Computed values

According to LDA, neutral sulfur on the gallium site (SGa) in a sheet of GaS (simulation box of 36 atoms) (remark: doubtful) has an ionization potential (IP) of 6.13 eV.
At the PBEsol level, Mg2LaNi (space group Cmcm) shows an electronic DOS in a window of about ±0.2 eV centered on the Fermi energy of 0.608 states/eV per atom.
According to PBEsol, bcc In(111) (4.3 Å slab) has an E_vac − E_F of 4.13 eV. In experiments on In (tetragonal, In type, I4/mmm), the work function is 4.08 eV.
According to MACE-MPA-0 (machine-learned potential), CoCuO4 (space group Cmmm) (remark: without LO-TO splitting) has a highest optical phonon frequency at Γ of 579 1/cm.
At the LDA level, W2SeTe3 (space group C2/m) shows a CBM effective mass of 0.49 m0.
At the LAK level, HfSiO4 (space group Pmmm) shows a reciprocal of the direction-averaged inverse hole effective mass of 2.448 m0.
According to PW91+U, a neutral zinc vacancy (VZn) (site 2 of 2) in CdZnS2 (space group P3m1) (simulation box of 32 atoms) (remark: doubtful: the moment doesn't fit the electron count, so bands are partly filled on this k-mesh) has a cell spin magnetic moment of 1.561 Bohr magnetons and a maximum atom-resolved spin moment of 0.192 Bohr magnetons.
According to vdW-DF, Co2Pd (space group Immm) has an electronic DOS in a window of about ±0.2 eV centered on the Fermi energy of 1.107 states/eV per atom, a ⟨v_F⟩ of 2.825 10⁵ m/s, a spin polarization around the Fermi energy of -77.92 % and a maximum atom-resolved spin moment of 1.727 Bohr magnetons.
According to r2SCAN, a neutral As vacancy in Ga2NAs (space group P3m1) (36-atom cell) has an electronic DOS in a window of about ±0.4 eV centered on the Fermi energy of 0.126 states/eV per atom.
According to r2SCAN+rVV10, an antimony-on-zinc substitution (SbZn) (site 1 of 3) in Mg3Zn3S5Se (space group P3m1) (1 out of 12) has a computed maximum bandgap in the neighbourhood of the Fermi energy of 0.834 eV and a computed HOMO-LUMO energy gap ΔE_HL of 0.252 eV.
According to GFN1-xTB (tight binding), a neutral silicon vacancy (VSi) (site 1 of 7) in SnSi7Ge8 (space group P1) (simulation box of 32 atoms) has a computed maximum bandgap in the neighbourhood of the Fermi energy of 0.254 eV and a computed HOMO-LUMO energy gap ΔE_HL of 0.000 eV.
At the LDA level, CsLuS2(11-20) (space group P63/mmc) (9.9 Å slab) (remark: doubtful: it includes the strain energy of another functional's geometry) shows a surface energy σ of 0.69 J/m².
According to PBE, hexagonal perovskite CsMgCl3(11-20) (14.9 Å slab) has a mean nearest-neighbour distance of 2.712 angstrom, a slab thickness between the outermost nuclei of 14.36 angstrom and a shortest nearest-neighbor distance of 2.449 angstrom.
At the r2SCAN+rVV10 level, MgSc2Ga2(100) (space group P4/mbm) (3.6 Å slab) shows a computed band-gap energy of 0.00 eV.
According to PW91, Ti2GeSi3 (space group C222) has an electronic DOS in a window of about ±0.4 eV centered on the Fermi energy of 0.352 states/eV per atom.
According to PET-OMAD-S (machine-learned potential), L12 Zr3Al has an average volume per atom of 20.3 Å^3/atom. When Zr3Al (Pm-3m) is measured, the volume is 21.18 Å³/atom (diffraction).
At the PBEsol level, Co substituting for Cu in CuAu-ordered CuInS2 (space group P-4m2) (1 in 8) shows a length of lattice vector a of 3.888 angstrom, a lattice parameter c of 5.487 angstrom, a mean distance between the dopant and its 4 nearest neighbours of 2.216 angstrom and a lattice volume change on a per-atom basis of -0.137 %.
According to PBEsol, CdHgZn2S4(11-20) (space group P3m1) (9.8 Å slab) has a mean nearest-neighbour distance of 2.338 angstrom, a slab thickness between the outermost nuclei of 8.507 angstrom and a shortest nearest-neighbor distance of 2.236 angstrom.
At the PBE level, the neutral tellurium self-interstitial (Te_i) in GeSb2Te4 (space group R-3m) (28-atom supercell, referenced to the pure elements) (remark: doubtful: it includes the strain energy of another functional's geometry) shows an energy of formation of 2.64 eV.
At the PBEsol level, ZrTiO4 (space group I41md) shows a reciprocal of the direction-averaged inverse hole effective mass of 2.126 m0 and a maximum phonon frequency at Γ (simulation cell) of 786.8 1/cm.
At the r2SCAN level, a neutral Cl vacancy in a sheet of AlCl3 (32-atom cell) shows a separation of the outermost nuclei along the surface normal of 2.919 angstrom, an average outward relaxation of the first-neighbor shell around the defect of -0.015 angstrom and a maximum change in position of a host atom of 0.247 angstrom.
At the SCAN level, BN (space group P-6m2) (remark: doubtful: it includes the strain energy of another functional's geometry) shows a ΔE_f of -1.45 eV atom⁻¹. When BN (phase not stated) is measured, the formation enthalpy is -59.97 kcal/mol (298 K, crystalline, fluorine bomb calorimetry).
At the r2SCAN+D3(BJ) level, a chlorine-on-sulfur substitution (ClS) in Sn2SSe3 (space group P2/m) (1 out of 4) shows a length of lattice vector a of 6.580 angstrom, a unit-cell edge length b of 3.809 angstrom, a lattice parameter c of 12.32 angstrom, a mean distance between the dopant and its 3 nearest neighbours of 2.793 angstrom and a lattice volume change on a per-atom basis of 0.828 %.
According to HSE06@PBE, an atomically thin sheet of Bi2SeTe2 has a computed band-gap energy of 1.34 eV.
According to MACE-MPA-0 (machine-learned potential), the (11-20) surface of Co2NiSi6 (space group P-3m1) (7.6 Å film) has a surface energy σ of 1.46 J/m².
According to MACE-MPA-0 (machine-learned potential), SrZn2Si2(010) (space group Imm2) (4.4 Å slab) has a surface energy σ of 0.64 J/m².
According to HSE06, a thin (0001)-oriented layer of GeO2 (film thickness ~10 Å) has an electron affinity χ of 4.48 eV.
According to PBEsol, an indium-on-titanium substitution (InTi) (site 1 of 2) in ZrTi3O8 (space group C222) (1 out of 9) has a cell spin magnetic moment of 1 Bohr magnetons and a maximum atom-resolved spin moment of 0.286 Bohr magnetons.
At the MACE-MPA-0+D3(BJ) (machine-learned potential) level, a germanium-on-gallium substitution (GeGa) (next to 1 Ga and 3 S) in InGaSSe (space group P3m1) (1 out of 8) shows a substitution energy E_sub of 1.13 eV.
According to HSE06@PBE, Mg2Zn3S5 (space group Cm) has a computed maximum bandgap in the neighbourhood of the Fermi energy of 3.510 eV and a computed HOMO-LUMO energy gap ΔE_HL of 3.510 eV.
At the PET-OMat-S (machine-learned potential) level, Co3Al4(010) (space group Cm) (5.4 Å slab) shows a surface energy σ of 1.99 J/m².
According to r2SCAN, half-Heusler TiCoSb has a ΔE_f of -0.68 eV atom⁻¹.